Computed values

formula & space group & system & method & atomic volume [A^3/atom] & experiment \\
\hline
Dy2FeAsO7 & Imma & - & r2SCAN+U & 11.4 & - \\
(C6H13N2)(H2AsO4)·H2O & P-1 & - & r2SCAN+rVV10 & 8.0 & volume = 8.40 Å³/atom (120 K, diffraction) \\
Zn3Ni12Cr & P4/mmm & - & r2SCAN meta-GGA & 11.0 & - \\
NaCl-type calcium telluride & - & - & r2SCAN+rVV10 & 32.1 & volume = 31.93 Å³/atom (diffraction) \\
CaCsP & P4/nmm & - & r2SCAN meta-GGA & 34.8 & - \\
Ba2HfTiO6 & Fm-3m & no spin & r2SCANh & 13.5 & - \\
Sn18CuHf36P17 & P-3m1 & - & r2SCAN meta-GGA & 20.5 & - \\
3R-gallium selenide & - & - & vdW-DF3-opt2 & 24.8 & GaSe (P63/mmc): volume = 24.13 Å³/atom (diffraction) \\
ZnCu2GeSe2S2 & C2 & - & r2SCAN meta-GGA & 20.1 & - \\
TaHfGe & Pnma & - & r2SCAN meta-GGA & 18.1 & - \\
HfMoTc & Imma & - & r2SCAN meta-GGA & 17.3 & - \\
Fe2Zr4N & Fd-3m & - & r2SCAN meta-GGA & 16.4 & - \\
TaZr & Fd-3m & no spin & r2SCAN meta-GGA & 21.1 & - \\
BiSbTeSe2 & R3m & - & rev-vdW-DF2 & 29.9 & - \\
ScAlCO & R-3m & - & HSE06 hybrid DFT & 11.6 & volume = 11.55 Å³/atom (293 K, diffraction) \\
6H-SiC & P63mc & - & HSE06 hybrid DFT & 10.3 & volume = 10.36 Å³/atom (6-layer polytype, diffraction) \\